DFT results

HgMg₂SeTe₂ (P3m1), +2.4% biaxial strain in the (0001) plane by PET-OMAD-S+D3(BJ) (machine-learned potential) -> volume 30.9 Å³/atom
Y₃Sc₂InN₆ (Cm), -2.25% biaxial strain in the (010) plane by PET-OMat-S (machine-learned potential) -> volume 13.0 Å³/atom
NbMoN₂ (P-6m2) by GGA-PBEsol -> volume 10.3 Å³/atom
rhombohedral Sb (R-3m), +0.75% uniaxial strain along [0001] by GGA-PBE -> volume 31.9 Å³/atom; vs experiment: unstrained Sb (R-3m): volume = 30.14 Å³/atom (diffraction)
Te-I, -1% biaxial strain in the (0001) plane by GGA-PBE -> volume 34.6 Å³/atom; vs experiment: unstrained Te (P3121): volume = 33.94 Å³/atom (diffraction)
MgSn₃Cd₂O₆ (P4mm), at 1.5 GPa by PBE+D3(BJ) -> volume 15.6 Å³/atom
Ca₂FeH₆ (Fm-3m) by GGA-PBEsol -> volume 9.2 Å³/atom
BaCaTi₂O₆ (P4/mmm), at 8 GPa by GGA-PBEsol -> volume 11.5 Å³/atom
PbHgF₃ (R3c) by PET-MAD-S 1.6 (machine-learned potential) -> volume 17.4 Å³/atom
TlCN2 (P63/mmc) by GGA-PBEsol -> volume 16.0 Å³/atom
PbHg₄SeTe₄ (R3m) by LDA -> volume 34.5 Å³/atom
RuSiS4 (Cmmm) by GGA-PBE -> volume 17.7 Å³/atom